PBEsol+DMFT predicts that a (10-10) slab of CoGa3Ge2La3 (P-62m, no. 189) (6.2 Å film) has a calculated bandgap energy of 0.00 eV.
PET-OMAD-S (machine-learned potential) predicts that an I-for-Se substitution (ISe) (3-fold site) in a sheet of HfSe3 (1 in 48) has a substitution energy of 0.13 eV.
r²SCAN+D3(BJ) predicts that an As-for-Te substitution (AsTe) (next to 3 Hf) in Hf2Se4TaTe2 (P3m1, no. 156) (1 in 8) has a density of electronic states g(E) within roughly 0.4 eV on either side of the Fermi level of 0.319 states/eV per atom.
r2SCAN predicts that AgCuFe2O4 (P-6m2, no. 187) has a cell length a of 3.027 angstrom and a c-axis lattice parameter of 11.97 angstrom.
PBEsol predicts that a (010) slab of CaO3Zr (Cmcm, no. 63) (15.5 Å film) has a conduction band minimum below the vacuum level of 1.27 eV.
Experimentally, Al2SiO5 (Pnma) has a band gap of 9.1 eV (single crystal, XPS valence edge plus core-level electron energy loss onset). HISS gives sillimanite (Al2SiO5) (Pnma) a calculated widest band gap in the vicinity of the Fermi level of 8.260 eV and a calculated highest occupied to lowest unoccupied eigenvalue gap of 8.260 eV.
mBEEF gives Mo2C (I4/mcm) a density of electronic states g(E) within roughly 0.4 eV on either side of the Fermi level of 0.575 states/eV per atom.
MVS predicts that a neutral Au-on-Pd antisite (AuPd) in AuPdZr2 (P4/mmm, no. 123) (32-atom cell) has a density of electronic states g(E) within roughly 0.4 eV on either side of the Fermi level of 0.987 states/eV per atom.
r²SCAN+D3(BJ) gives AlPSSi (P3m1, no. 156) a mh* (harmonic average over directions) of 0.554 m₀.
PBEsol predicts that a neutral C interstitial (C_i) in C2NNbTi2 (I4mm, no. 107) (30-atom cell) has a density of electronic states g(E) within roughly 0.4 eV on either side of the Fermi level of 0.337 states/eV per atom.
r²SCAN+rVV10 gives an As-for-Se substitution (AsSe) (site 3 of 4) in ReSe8Ta3 (Imm2, no. 44) (12.5% As) a density of electronic states g(E) within roughly 0.4 eV on either side of the Fermi level of 0.362 states/eV per atom.
SevenNet-0 (machine-learned potential) predicts that a neutral N-site vacancy (VN) (next to 3 Nb and 3 Zr) in HfN4Nb2Zr (P-6m2, no. 187) (32-atom cell, from the pure elements) has a defect formation energy of 2.60 eV.